DFT results

Experimentally, GaSb (zincblende, F-43m) at ambient pressure has a density of 5.614 g/cm³.
Q: What does GGA-PBEsol give for wurtzite gallium antimonide in P6_3mc (at 2 GPa)?
A: The a is 4.255 Å, the lattice parameter c is 7.013 Å, the density is 5.784 g/cm³, the mean nearest-neighbour distance is 2.611 Å, the shortest bond length from Sb to its first coordination sphere is 2.611 Å and the largest Sb–ligand distance in the first coordination shell is 2.622 Å.

Q: What does GGA-PBE give for MnPt3O8 in C2/m (-0.75% biaxial strain in the (001) plane)?
A: The a is 8.882 Å, the unit-cell edge length b is 6.181 Å, the lattice parameter c is 4.645 Å, the density is 10.01 g/cm³, the mean nearest-neighbour distance is 1.958 Å and the shortest bond length from Pt to its first coordination sphere is 2.007 Å.

Q: What does GGA-PBE give for Pt3In3Sn2 in Pmm2 (remark: doubtful: the k-mesh, or the interpolation on it, may be too coarse)?
A: The a is 3.026 Å, the unit-cell edge length b is 8.622 Å, the lattice parameter c is 7.089 Å, the density is 10.48 g/cm³, the mean nearest-neighbour distance is 2.795 Å and the shortest bond length from In to its first coordination sphere is 2.773 Å.

Task: estimate the GGA-PBEsol result for In2GaAlO6 in Cm (+1.5% biaxial strain in the (001) plane).
Answer: a 12.32 Å, unit-cell edge length b 3.174 Å, lattice parameter c 6.332 Å, density 5.917 g/cm³, mean nearest-neighbour distance 1.945 Å and shortest bond length from In to its first coordination sphere 2.006 Å

Q: What does GGA-PBEsol give for CuInSn2O6 in Pmm2?
A: The a is 3.429 Å, the unit-cell edge length b is 7.917 Å, the lattice parameter c is 5.105 Å, the density is 6.133 g/cm³, the mean nearest-neighbour distance is 2.003 Å and the shortest bond length from Sn to its first coordination sphere is 1.956 Å.

Task: estimate the PBE+D3(BJ) result for Cd2Au2O5 in P-3m1.
Answer: a 3.419 Å, lattice parameter c 11.54 Å, density 9.932 g/cm³ and mean nearest-neighbour distance 2.257 Å

Experimentally, LiNbO3 (R-3c) has a = 5.138, c = 13.499 Å (diffraction). Experimentally, LiNbO3 (point group 3m, R3c) has a density of 4.7 g/cm³ (single crystal).
Q: What does GGA-PBE give for paraelectric LiNbO3 in R-3c?
A: The a is 5.222 Å, the lattice parameter c is 13.78 Å, the density is 4.525 g/cm³ and the mean nearest-neighbour distance is 1.989 Å.

Q: What does GGA-PBE give for Sc5N4P in I4/m?
A: The a is 7.388 Å, the lattice parameter c is 4.761 Å, the density is 3.985 g/cm³, the mean nearest-neighbour distance is 2.208 Å, the shortest bond length from P to its first coordination sphere is 2.380 Å and the largest P–ligand distance in the first coordination shell is 2.508 Å.

Q: What does GGA-PBE give for Cu4In3Sn in Pmm2 (+1% uniaxial strain along [100])?
A: The a is 3.593 Å, the unit-cell edge length b is 4.136 Å, the lattice parameter c is 9.936 Å, the density is 8.068 g/cm³, the mean nearest-neighbour distance is 2.653 Å and the shortest bond length from Sn to its first coordination sphere is 2.764 Å.

Task: estimate the GGA-PBEsol result for Ca3La3Sn2 in Pmmm (-1.5% biaxial strain in the (001) plane).
Answer: a 4.833 Å, unit-cell edge length b 4.890 Å, lattice parameter c 10.17 Å, density 5.351 g/cm³, mean nearest-neighbour distance 3.438 Å and shortest bond length from La to its first coordination sphere 3.438 Å

Q: What does PBE+D3(BJ) give for Mo2VReS8 in Pmm2?
A: The a is 3.146 Å, the unit-cell edge length b is 11.62 Å, the lattice parameter c is 5.441 Å, the density is 5.721 g/cm³, the mean nearest-neighbour distance is 2.367 Å and the shortest bond length from S to its first coordination sphere is 2.338 Å.

Experiment gives MnTe (α, NiAs type, P63/mmc) a density of 6.14 g/cm³ (from older lattice constants, X-ray lattice constants).
Task: estimate the GGA-PBEsol result for MnTe (manganese telluride) in Fm-3m (remark: not the ground state).
Answer: a 5.603 Å, density 6.893 g/cm³ and mean nearest-neighbour distance 2.802 Å

As measured, unstrained MnSe (Fm-3m) has a density of 5.45 g/cm³. As measured, unstrained MnSe (NiAs type, P63/mmc) has a = 3.87, c = 6.3 Å (powder, 4.2 K, neutron diffraction).
Q: What does GGA-PBE give for NiAs-type manganese selenide (+3% biaxial strain in the (0001) plane)?
A: The a is 3.898 Å, the lattice parameter c is 6.026 Å, the density is 5.610 g/cm³, the mean nearest-neighbour distance is 2.708 Å, the shortest bond length from Se to its first coordination sphere is 2.708 Å and the largest Se–ligand distance in the first coordination shell is 2.708 Å.

Q: What does GGA-PBEsol give for Y2MnSe4 in P3m1 (at 1.5 GPa)?
A: The a is 4.574 Å, the lattice parameter c is 11.57 Å, the density is 4.345 g/cm³, the mean nearest-neighbour distance is 2.567 Å and the avg. 1NN shell distance (Mn site) is 2.341 Å.

Q: What does GGA-PBEsol give for Ti4Co7Ge6 in Im-3m?
A: The a is 7.558 Å, the density is 8.000 g/cm³, the mean nearest-neighbour distance is 2.434 Å, the shortest bond length from Ti to its first coordination sphere is 2.672 Å and the largest Ti–ligand distance in the first coordination shell is 2.714 Å.

In experiments on H2SeO3 (P212121), the density is 3 g/cm³ (288 K).
Task: estimate the r2SCAN+D3(BJ) result for H2SeO3 in P1.
Answer: a 4.504 Å, unit-cell edge length b 5.058 Å, lattice parameter c 5.787 Å, density 3.363 g/cm³ and mean nearest-neighbour distance 1.213 Å

As measured, unstrained SiO2 (high quartz (hexagonal, called α in source), P6222) has a density of 2.533 g/cm³ (high-temperature form). As measured, unstrained SiO2 (high-temperature quartz, P6222) has a = 5, c = 5.46 Å (high-temperature phase, above 573 C).
Task: estimate the GGA-PBE result for SiO2 (silica) in P6_222 (+2% biaxial strain in the (0001) plane).
Answer: a 5.209 Å, lattice parameter c 5.453 Å, density 2.336 g/cm³, mean nearest-neighbour distance 1.629 Å, shortest bond length from O to its first coordination sphere 1.629 Å and largest O–ligand distance in the first coordination shell 1.629 Å

Task: estimate the GGA-PBEsol result for NiCdGa4Bi4 in C222.
Answer: a 6.512 Å, unit-cell edge length b 11.65 Å, lattice parameter c 6.312 Å, density 8.916 g/cm³, mean nearest-neighbour distance 2.704 Å and shortest bond length from Ni to its first coordination sphere 2.626 Å

Task: estimate the GGA-PBEsol result for BaCuAlH6 in F-43m.
Answer: a 7.429 Å, density 3.789 g/cm³ and mean nearest-neighbour distance 1.932 Å

Task: estimate the r²SCAN result for Hf3Zr3N4O6 in Cm (+1% uniaxial strain along [010]).
Answer: a 10.45 Å, unit-cell edge length b 4.086 Å, lattice parameter c 10.57 Å, density 7.077 g/cm³, mean nearest-neighbour distance 2.078 Å and shortest bond length from Hf to its first coordination sphere 1.980 Å

Task: estimate the GGA-PBEsol result for ordered In0.375Al0.625N in P3m1.
Answer: a 3.260 Å, lattice parameter c 21.33 Å, density 5.002 g/cm³, mean nearest-neighbour distance 1.940 Å, shortest bond length from Al to its first coordination sphere 1.872 Å and largest Al–ligand distance in the first coordination shell 1.964 Å

Task: estimate the GGA-PBE result for Pb3Se2Te in Immm (-2.4% uniaxial strain along [010]).
Answer: a 4.482 Å, unit-cell edge length b 6.206 Å, lattice parameter c 13.46 Å, density 8.045 g/cm³, mean nearest-neighbour distance 3.105 Å and shortest bond length from Pb to its first coordination sphere 3.103 Å

Measurements on NaI (Fm-3m) find a = 6.46 Å (300 K) and a density of 3.6689 g/cm³ (cubic, single crystal, 300 K).
Task: estimate the r²SCAN result for NaI (sodium iodide) in Fm-3m.
Answer: a 6.468 Å, density 3.680 g/cm³ and mean nearest-neighbour distance 3.234 Å

Q: What does GGA-PBE give for Ir2Pd in I4/mmm (-2% uniaxial strain along [001])?
A: The a is 2.773 Å, the lattice parameter c is 11.46 Å, the density is 18.50 g/cm³, the mean nearest-neighbour distance is 2.693 Å, the shortest bond length from Ir to its first coordination sphere is 2.652 Å and the largest Ir–ligand distance in the first coordination shell is 2.780 Å.

Q: What does PBE+U give for NaNiTiO4 in Imma?
A: The a is 5.952 Å, the unit-cell edge length b is 6.053 Å and the lattice parameter c is 9.129 Å.

Q: What does PBE+U give for Li2CoMnO4 in P2/c?
A: The a is 5.108 Å, the unit-cell edge length b is 5.957 Å, the lattice parameter c is 5.037 Å and the angle between the a and c axes of the conventional cell is 109.1 °.

In the lab, unstrained Sr3P2O8 (trigonal, R-3m) shows a density of 4.53 g/cm³. In the lab, unstrained Sr3P2O8 (R-3m) shows a = 5.388, c = 19.786 Å (300 K, diffraction).
Q: What does LDA give for alpha-Sr3P2O8 in R-3m (+1.6% biaxial strain in the (0001) plane)?
A: The a is 5.392 Å, the lattice parameter c is 19.33 Å, the density is 4.635 g/cm³, the mean nearest-neighbour distance is 1.749 Å, the shortest bond length from Sr to its first coordination sphere is 2.373 Å and the largest Sr–ligand distance in the first coordination shell is 2.752 Å.

Task: estimate the GGA-PBEsol result for Hf2WTiO8 in Cmm2 (-1.2% uniaxial strain along [001]).
Answer: a 6.698 Å, unit-cell edge length b 6.783 Å, lattice parameter c 6.113 Å, density 8.569 g/cm³, mean nearest-neighbour distance 1.995 Å and shortest bond length from Hf to its first coordination sphere 2.045 Å

Task: estimate the r²SCAN result for Hf2Ti3NbN6 in C2/m (+1% biaxial strain in the (001) plane).
Answer: a 16.22 Å, unit-cell edge length b 3.131 Å, lattice parameter c 5.324 Å, density 8.824 g/cm³, mean nearest-neighbour distance 2.164 Å and shortest bond length from Hf to its first coordination sphere 2.145 Å

Task: estimate the GGA-PBEsol result for TiSi3O8 in C2 (remark: doubtful).
Answer: a 7.377 Å, lattice parameter c 7.405 Å and average Ti-site bond length (4 nearest neighbors) 1.800 Å

Q: What does GGA-PBE give for Mg4SnGeSi2N8 in P1 (+1.5% uniaxial strain along [100])?
A: The a is 5.242 Å, the unit-cell edge length b is 5.531 Å, the lattice parameter c is 6.638 Å, the density is 3.941 g/cm³, the mean nearest-neighbour distance is 1.881 Å and the shortest bond length from Sn to its first coordination sphere is 2.036 Å.

Task: estimate the PBE+D3(BJ) result for W2MoReS8 in P3m1 (+1.6% biaxial strain in the (11-20) plane).
Answer: a 3.184 Å, lattice parameter c 24.43 Å, density 7.085 g/cm³, mean nearest-neighbour distance 2.403 Å, shortest bond length from Re to its first coordination sphere 2.390 Å and largest Re–ligand distance in the first coordination shell 2.402 Å